DFT results

- cubic ZnNaCs₂F₆ (#225), biaxial ε_∥ = +0.5%, (111) plane: r²SCAN unit-cell edge length a 8.719 Å, calculated density 4.692 g/cm3, mean distance to the closest neighbouring atom 2.232 Å, shortest F–neighbor distance in the first coordination shell 1.968 Å, distance from F to its farthest first-shell neighbor 1.968 Å, (111) out-of-plane strain -0.355 %
- rhombohedral VAuO₂ (#166), at 15 gigapascals: r²SCAN unit-cell edge length a 2.753 Å, c 20.02 Å, calculated density 10.61 g/cm3, mean distance to the closest neighbouring atom 2.010 Å, O-site bond length averaged over the 4 nearest neighbours 2.010 Å
- C10H6B2F4N4 (C2/m), at 4 GPa: r2SCAN+D3(BJ) unit-cell edge length a 10.52 Å, lattice parameter b 8.982 Å, c 5.018 Å, calculated density 2.028 g/cm3, mean distance to the closest neighbouring atom 1.216 Å, shortest H–neighbor distance in the first coordination shell 1.060 Å; vs measured: C10H6B2F4N4 (C2/m): a = 10.974, b = 9.604, c = 5.526 Å (295 K, X-ray diffraction, on the paper's own axes)
- tetragonal PdSc₂Sb₃ (#115), biaxial ε_∥ = -0.75%, (001) plane: r²SCAN unit-cell edge length a 3.895 Å, c 8.940 Å, calculated density 6.876 g/cm3, mean distance to the closest neighbouring atom 2.909 Å, shortest Sb–neighbor distance in the first coordination shell 2.754 Å, distance from Sb to its farthest first-shell neighbor 3.408 Å
- monoclinic Mg₂Ge₃ (#12): PBEsol unit-cell edge length a 4.918 Å, lattice parameter b 4.921 Å, c 8.204 Å, calculated density 4.668 g/cm3, mean distance to the closest neighbouring atom 2.845 Å, conventional unit cell angle β 107.2 °
- orthorhombic Al₄Pt₂W₂Nb (#21), at 4 gigapascals: r²SCAN unit-cell edge length a 4.734 Å, lattice parameter b 8.433 Å, c 6.867 Å, calculated density 11.61 g/cm3, mean distance to the closest neighbouring atom 2.622 Å
- orthorhombic Mo₃W₂Nb₃ (#71), biaxial ε_∥ = -1%, (001) plane: r²SCAN unit-cell edge length a 3.170 Å, lattice parameter b 4.470 Å, c 18.40 Å, calculated density 11.90 g/cm3, mean distance to the closest neighbouring atom 2.725 Å, shortest Nb–neighbor distance in the first coordination shell 2.740 Å
- cubic NiScLiSi (#216): r²SCAN unit-cell edge length a 5.938 Å, calculated density 4.399 g/cm3, mean distance to the closest neighbouring atom 2.571 Å
- Al5InP2As4 (P3m1), +1% uniaxial strain along [1-100]: HSE06 unit-cell edge length a 4.038 Å, c 19.68 Å, calculated density 3.678 g/cm3, mean distance to the closest neighbouring atom 2.441 Å, shortest In–neighbor distance in the first coordination shell 2.552 Å, distance from In to its farthest first-shell neighbor 2.554 Å
- triclinic SnCaCs₂O₄ (#2), ordered, space group P2/m: HSE06 unit-cell edge length a 6.038 Å, lattice parameter b 3.445 Å, c 7.048 Å, calculated density 5.798 g/cm3, mean distance to the closest neighbouring atom 2.371 Å
- tetragonal ordered Hf₀.₅Ti₂.₅Sn₂ (#83), biaxial ε_∥ = -0.75%, (001) plane: r²SCAN unit-cell edge length a 7.342 Å, c 3.646 Å, calculated density 7.541 g/cm3, mean distance to the closest neighbouring atom 2.766 Å, shortest Sn–neighbor distance in the first coordination shell 2.747 Å, distance from Sn to its farthest first-shell neighbor 2.896 Å
- trigonal Nb₃Si₅C₈ (#156), under uniaxial strain of +1.2% in the [11̄00] direction: r²SCAN unit-cell edge length a 3.209 Å, c 21.54 Å, calculated density 4.486 g/cm3, mean distance to the closest neighbouring atom 1.939 Å, shortest Si–neighbor distance in the first coordination shell 1.877 Å, distance from Si to its farthest first-shell neighbor 1.956 Å
- monoclinic SnBr₂I₂ (#15), at 1 gigapascals: r2SCAN+D3(BJ) unit-cell edge length a 13.04 Å, lattice parameter b 5.771 Å, c 11.09 Å, calculated density 4.726 g/cm3, mean distance to the closest neighbouring atom 2.548 Å, shortest Sn–neighbor distance in the first coordination shell 2.473 Å; vs measured: SnBr2I2 (phase not stated) at ambient pressure: density = 3.63 g/cm³
- tetragonal AgPd₃Sc₂ (#99), biaxial ε_∥ = -2%, (001) plane: r²SCAN unit-cell edge length a 3.348 Å, c 9.110 Å, calculated density 8.407 g/cm3, mean distance to the closest neighbouring atom 2.761 Å, shortest Pd–neighbor distance in the first coordination shell 2.706 Å, distance from Pd to its farthest first-shell neighbor 3.348 Å
- Sc2Co4MgZn (Amm2): PBEsol unit-cell edge length a 4.248 Å, lattice parameter b 5.913 Å, c 8.412 Å, calculated density 6.528 g/cm3, mean distance to the closest neighbouring atom 2.522 Å
- orthorhombic Ti₂Zr₄BSb₂ (#38), biaxial ε_∥ = -1%, (100) plane: r²SCAN unit-cell edge length a 3.791 Å, lattice parameter b 12.55 Å, c 7.235 Å, calculated density 6.899 g/cm3, mean distance to the closest neighbouring atom 2.668 Å, shortest Zr–neighbor distance in the first coordination shell 2.555 Å